crystal & space group & system & theory & computed E$_{gap}$ [eV] & expt. \\
\hline
GeSiO2S2 & C2 & - & HSE06@PBE & 3.57 & - \\
CoSnH$_{3}$ & Cmcm & under uniaxial strain of +3% in the [001] direction, other dimensions fixed & LDA & 0.00 & - \\
cubic calcium difluoride & - & uniaxially strained by +0.75% along [110] & PBE0@PBE & 10.20 & unstrained CaF2 (Fm-3m): band gap = 12.0 eV \\
2H-SiC & P63mc & +1.6% biaxial strain in the (10-10) plane & PBE & 2.18 & unstrained SiC (2H, P63mc): band gap = 3.2 eV \\
LaAgZnAs2 & P3m1 & - & PBE & 0.21 & - \\
LiRuCd$_{2}$ & Fm$\bar{3}$m & keeping the LiRuGa$_{2}$ lattice & PBE & 0.00 & - \\
ordered MgSe$_{0.75}$Te$_{0.25}$ & P3m1 & uniaxially strained by -0.8% along [1$\bar{1}$00] & HSE06@PBE & 2.42 & - \\
HgZn$_{5}$S$_{6}$ & P3m1 & - & PBE & 0.85 & - \\
HfZrO4 & Pc & -0.5% biaxial strain in the (010) plane & HSE06@PBE & 5.71 & - \\
CdPO$_{3}$ & R3 & - & PBE0@PBE & 3.01 & - \\
La2SSe2 & P-6m2 & - & GW (G0W0 from PBE) & 1.99 & - \\
In$_{7}$P$_{3}$Sb$_{4}$ & Imm2 & under uniaxial strain of +1% in the [100] direction, other dimensions fixed & PBE & 0.00 & - \\